Computed values

Crystal & Space group & Case & Theory & Remark & Result & lab value \\
\hline
PtBaSb & #62 & - & r2SCAN & - & rigidity modulus 30 GPa; tensile modulus 79 GPa & - \\
Be2KH5 & #150 & - & r2SCAN & - & mass per unit volume 1.14 g cm⁻³; formation energy ΔEcp relative to the most competing phases -3 meV atom⁻¹; E_coh 2.75 eV per atom & - \\
KBe2F5 & C2/c & - & r2SCAN+rVV10 & - & formation enthalpy -3.46 eV per atom & - \\
ZnPt2Pd & #65 & - & r2SCAN & - & formation enthalpy -0.35 eV per atom & - \\
MnNiRb2Br6 & #225 & compare: mixture & PBE against the same mixture & - & PBE energy relative to the mixture of competing phases 28 meV atom⁻¹ & - \\
Cu3KS2 & #164 & - & PBE & - & computed bandgap 1.43 eV & Cu3KS2 (C2/m): band gap 1.46 eV (powder, UV-vis absorption) \\
K2HgRuCl6 & Fm-3m & - & HSE06 & - & computed bandgap 0.00 eV & - \\
PbCl2-type barium bromide & - & - & PBE & - & formation enthalpy -2.25 eV per atom & formation enthalpy -755.3 kJ/mol (298 K) \\
MnNaP & #129 & - & r2SCAN+rVV10 & - & mass per unit volume 3.27 g cm⁻³; formation energy ΔEcp relative to the most competing phases -145 meV atom⁻¹; E_coh 3.41 eV per atom & density 3.13 g/cm³ (Cu2Sb type, measured density) \\
ZnSrSi2O6 & #15 & - & PBE & - & cell volume per atom 12.1 A^3/atom & - \\
GeAsH4Cl3 & #1 & - & r2SCAN+D4 & - & formation enthalpy -0.44 eV per atom & - \\
RuTi4 & #87 & - & r2SCAN & - & mass per unit volume 6.06 g cm⁻³; formation energy ΔEcp relative to the most competing phases 16 meV atom⁻¹; E_coh 5.34 eV per atom; DOS(EF) 1.30 per eV per atom & - \\
Sr2OTe & #129 & - & HSE06 & - & computed Eg (direct) 2.84 eV; mass per unit volume 4.87 g cm⁻³; formation energy ΔEcp relative to the most competing phases 0 meV atom⁻¹ & - \\
BaCo2O4 & P212121 & - & r2SCAN+U & - & cell volume per atom 15.5 A^3/atom & - \\
Ru2RaO6 & #162 & - & r2SCAN linear response, mean field & - & molecular-field Néel point from a linear-response calculation 942 K & - \\
SnPtMnLi & #216 & - & PBE & - & highest magnetic moment on any atom 3.82 μ_B; magnetic polarization J 0.73 T; modulus of the electron spin polarization P(EF) 98 %; lowest energy among non-FM spin configurations, referenced to FM 146 meV per magnetic atom & - \\
Au5EuKSi3 & #99 & - & r2SCAN & - & net magnetization 0.00 μ_B/atom & - \\
LiLuO2 & R-3m & - & r2SCAN & - & cell volume per atom 11.6 A^3/atom & - \\
FeH(OH)F2·H2O & #12 & - & r2SCAN+rVV10 & - & mass per unit volume 2.73 g cm⁻³; formation energy ΔEcp relative to the most competing phases 39 meV atom⁻¹; E_coh 3.89 eV per atom & - \\
HoSBr & #59 & - & HSE06 & 4f levels left out & computed bandgap 3.77 eV & - \\
VPa2BaN5 & #71 & - & r2SCAN & - & highest magnetic moment on any atom 1.01 μ_B; magnetic polarization J 0.00 T; lowest energy among non-FM spin configurations, referenced to FM -48 meV per magnetic atom & - \\
NaOH·3H2O & Cm & - & r2SCAN+rVV10 & - & formation enthalpy -1.17 eV per atom & - \\
rock-salt lutetium monotelluride & - & - & PBE & - & mass per unit volume 9.09 g cm⁻³; formation energy ΔEcp relative to the most competing phases 62 meV atom⁻¹; E_coh 4.34 eV per atom; DOS(EF) 0.60 per eV per atom & - \\
Cr2PbK2O8 & #166 & - & an optimally tuned hybrid with spin-orbit coupling & - & computed bandgap 4.06 eV & - \\